{"formula": "SrPbTi2O6", "sg": "Pmm2", "case": "+3% shear strain between [001] and [100]", "xc": "DFT-PBEsol", "computed smallest direct gap [eV]": 2.304}
{"formula": "AlGa4InP6", "sg": "R3, rhombohedral", "xc": "r²SCAN+D3(BJ)", "remark": "without LO-TO splitting", "highest zone-center phonon [cm⁻¹]": 449}
{"formula": "ordered In0.5Ga0.5Sb", "sg": "P3m1, trigonal", "xc": "DFT-PBEsol", "volume [Å³ per atom]": 31.4}
{"formula": "MnPd", "sg": "P-6m2, hexagonal", "xc": "TPSS", "remark": "not the ground state; doubtful", "mean Fermi velocity [10⁵ m/s]": 6.276}
{"formula": "O4TiV", "sg": "P-421m, tetragonal", "case": "+1% uniaxial strain along [110]", "xc": "DFT-PBEsol", "lattice constant a [Å]": 4.580, "lattice constant c [Å]": 5.750, "density [g/cm³]": 4.482, "mean distance to the nearest neighbour [Å]": 1.884, "shortest distance from Ti to its first shell of neighbours [Å]": 1.887, "longest distance from Ti to its first shell of neighbours [Å]": 2.037}
{"formula": "MnMoO4", "sg": "Cmmm, orthorhombic", "xc": "PET-OMat-S (machine-learned potential)", "remark": "doubtful: it relaxed to a cell whose proportions differ from the given one's by over 8%", "volume [Å³ per atom]": 11.1, "observed": "MnMoO4 (C2/m): volume 14.23 Å³/atom (diffraction)"}
{"formula": "full-Heusler Ga2LiRh", "xc": "revPBE", "density of states within about 0.2 eV of the Fermi level [states/eV per atom]": 0.405, "mean Fermi velocity [10⁵ m/s]": 7.933}
{"formula": "Mn2TlS2", "sg": "I4/mmm", "xc": "DFT-PBEsol", "density [g/cm³]": 7.321, "mean distance to the nearest neighbour [Å]": 2.408, "lattice constant a [Å]": 3.629, "lattice constant c [Å]": 13.03, "mean distance from the Mn site to its 4 nearest neighbours [Å]": 2.192}
{"formula": "Hf3MoN2", "sg": "Amm2, orthorhombic", "xc": "DFT-PBEsol", "volume [Å³ per atom]": 14.2}
{"formula": "P2TaV", "sg": "Imm2, orthorhombic", "xc": "DFT-PBEsol", "mean Fermi velocity [10⁵ m/s]": 2.633}
{"formula": "AsGa2InP2", "sg": "Imm2, orthorhombic", "case": "-0.8% uniaxial strain along [100]", "xc": "DFT-PBEsol", "computed smallest direct gap [eV]": 0.649}
{"formula": "β-RuTa", "xc": "DFT-PBE", "density of states within about 0.2 eV of the Fermi level [states/eV per atom]": 1.555}
{"formula": "AuCo3La2Si4", "sg": "P-4m2, tetragonal", "xc": "SevenNet-0 (machine-learned potential)", "shear modulus (Hill average) [GPa]": 38.51, "Young's modulus (Hill average) [GPa]": 104.3, "elastic constant C11 [GPa]": 175.7, "elastic constant C12 [GPa]": 83.81, "elastic constant C13 [GPa]": 101.6, "elastic constant C33 [GPa]": 149.3}
{"formula": "Cu2O", "sg": "Pn-3m, cubic", "case": "+4.5% biaxial strain in the (001) plane", "xc": "DFT-r2SCAN", "computed smallest direct gap [eV]": 0.564, "observed": "unstrained Cu2O (cuprite, Pn-3m): band gap 2.2 eV"}
{"formula": "Co2In9K", "sg": "P6/mmm, hexagonal", "xc": "DFT-PBE", "lattice constant a [Å]": 8.866, "lattice constant c [Å]": 4.293, "observed": "a = 8.791, c = 4.236 Å (293 K, diffraction)"}
{"formula": "Sc2InAlO6", "sg": "R3", "xc": "r²SCANh", "computed smallest direct gap [eV]": 5.368}
{"formula": "CNb2", "sg": "P-3m1, trigonal", "case": "+2.4% biaxial strain in the (0001) plane, other dimensions held", "xc": "MACE-MPA-0 (machine-learned potential)", "lowest optical phonon at the zone centre (negative if imaginary) [cm⁻¹]": 139.2}
{"formula": "ordered Mg0.5Zn0.5Te", "sg": "P-4m2, tetragonal", "case": "+3% biaxial strain in the (001) plane", "xc": "DFT-PBEsol", "remark": "doubtful", "static dielectric constant": 10.0}
{"formula": "RhRu2Ta", "sg": "P4/mmm, tetragonal", "xc": "DFT-r2SCAN", "density of states within about 0.2 eV of the Fermi level [states/eV per atom]": 0.904, "mean Fermi velocity [10⁵ m/s]": 4.932}
{"formula": "CsCl-type CoSi", "sg": "Pm-3m, cubic", "xc": "WC", "density of states within about 0.2 eV of the Fermi level [states/eV per atom]": 0.890, "mean Fermi velocity [10⁵ m/s]": 2.540, "spin polarisation near the Fermi level [%]": -54.30, "largest spin moment on one atom [μB]": 0.490}
{"formula": "Ga2Se3", "sg": "R-3c", "case": "at 0.5 GPa", "xc": "DFT-PBEsol", "density of states at the Fermi level [states/eV per atom]": 0.015}
{"formula": "NdOCl", "sg": "P4/nmm", "xc": "DFT-PBEsol", "lattice constant a [Å]": 3.957, "lattice constant c [Å]": 6.701, "density [g/cm³]": 6.195, "mean distance to the nearest neighbour [Å]": 2.553, "shortest distance from Cl to its first shell of neighbours [Å]": 3.063, "longest distance from Cl to its first shell of neighbours [Å]": 3.957, "observed": "a = 4.018, c = 6.782 Å (PbFCl type)"}
{"formula": "CrLa2O6", "sg": "I-42m, tetragonal", "xc": "DFT-PBE", "lattice constant a [Å]": 4.299, "lattice constant c [Å]": 15.61, "density [g/cm³]": 4.903, "mean distance to the nearest neighbour [Å]": 2.000, "shortest distance from La to its first shell of neighbours [Å]": 2.434, "longest distance from La to its first shell of neighbours [Å]": 2.465}
{"formula": "Al2B4N3P3", "sg": "Amm2, orthorhombic", "xc": "PET-OMAD-S+D3(BJ) (machine-learned potential)", "formation energy [eV per atom]": -0.28}